First-principles data

1. orthorhombic Cu2MgI4 (space group Cmmm): DFT-HSE06 volume 28.2 Å³/atom
2. cubic Mn2CoSn (space group F-43m), external pressure of 15 GPa: DFT-PBEsol volume 12.1 Å³/atom
3. tetragonal ZrTiNi2Si2 (space group P-4m2): DFT-HSE06 volume 15.0 Å³/atom
4. rhombohedral CsCuTlBi (space group R3m): DFT (LDA) volume 32.2 Å³/atom
5. gamma-CuTi-type TiAg, -1.6% axial strain in the [110] direction: EAM (force field) volume 17.7 Å³/atom [observed: unstrained TiAg (P4/mmm): volume = 17.17 Å³/atom (diffraction)]
6. rhombohedral Fr4HgP2 (space group R-3m): DFT-HSE06 volume 47.7 Å³/atom
7. tetragonal YCr2Ge2 (space group I4/mmm): DFT-r2SCAN volume 18.1 Å³/atom
8. monoclinic Zr2CoNiSi2 (space group C2/m): DFT-PBEsol volume 14.5 Å³/atom
9. tetragonal K2ScAlF4Cl4 (space group I4/mmm): SG4 volume 20.2 Å³/atom
10. rhombohedral Ti2Al3Pt3 (space group R-3m): EAM (force field) volume 16.0 Å³/atom
11. WNi5Al4 (space group P4/mmm), +3% biaxial strain in the (001) plane: DFT-PBEsol volume 12.1 Å³/atom
12. tetragonal RuNiAl2 (space group P4/mmm): DFT-HSE06 volume 12.5 Å³/atom
13. triclinic Cu2CdGeSeS3 (space group P1): DFT-r2SCAN volume 20.7 Å³/atom
14. trigonal BaCaAg2As2 (space group P-3m1), -1.5% axial strain in the [11-20] direction: BEEF-vdW volume 25.8 Å³/atom
15. orthorhombic In2TaPO8 (space group Cmmm), external pressure of 6 GPa: PET-OMat-S (machine-learned potential) volume 11.1 Å³/atom
16. orthorhombic ScRh4In3 (space group Pmmm): PET-OMat-S (machine-learned potential) volume 16.9 Å³/atom
17. rhombohedral Rb2Cu6SnGe (space group R3m): DFT-PBEsol volume 21.2 Å³/atom
18. tetragonal FeIr2Al4 (space group P4/mmm): DFT-PBEsol volume 14.2 Å³/atom
19. Y2Mn3FeSi4 (space group P-4m2): PET-OMat-S (machine-learned potential) volume 15.5 Å³/atom
20. rhombohedral Pt3PdTe8 (space group R-3m): r2SCAN+D3(BJ) volume 26.7 Å³/atom
21. orthorhombic Al3Mo13 (space group Amm2): MACE-MPA-0 (machine-learned potential) volume 15.6 Å³/atom
22. Fe3CoNi2 (space group C2/m): SevenNet-0 (machine-learned potential) volume 11.3 Å³/atom
23. rhombohedral Ti2CoRuSi2 (space group R3m): SevenNet-0 (machine-learned potential) (remark: doubtful: it relaxed to a cell whose proportions differ from the given one's by over 8%) volume 14.0 Å³/atom
24. cubic Cr3Al (space group Pm-3n): WC volume 11.8 Å³/atom
25. orthorhombic Os4O5 (space group Cmcm): r2SCAN+rVV10 volume 12.0 Å³/atom
26. cubic Rn (space group Im-3m): PET-MAD-S 1.6+D3(BJ) (machine-learned potential) volume 69.4 Å³/atom
27. orthorhombic Sr4Cd3Ga (space group Pmm2): DFT-PBEsol volume 32.7 Å³/atom
28. monoclinic RhSnTe (space group P2_1/c), biaxial ε∥ = -1.5%, (010) plane: MACE-MPA-0 (machine-learned potential) volume 22.6 Å³/atom
29. monoclinic La2Si2O7 (lanthanum pyrosilicate) (space group C2/m): DFT-r2SCAN volume 14.7 Å³/atom [observed: La2Si2O7 (P-1): volume = 13.17 Å³/atom (diffraction)]
30. orthorhombic Rb2SiSb2 (space group Ibam): SOGGA volume 37.8 Å³/atom
31. monoclinic Ag4Cu2Sn2SOTe6 (space group Cm): DFT-PBEsol volume 26.1 Å³/atom
32. monoclinic Cu2HgPbSe2Te2 (space group C2), -3% axial strain in the [001] direction: DFT-r2SCAN volume 28.1 Å³/atom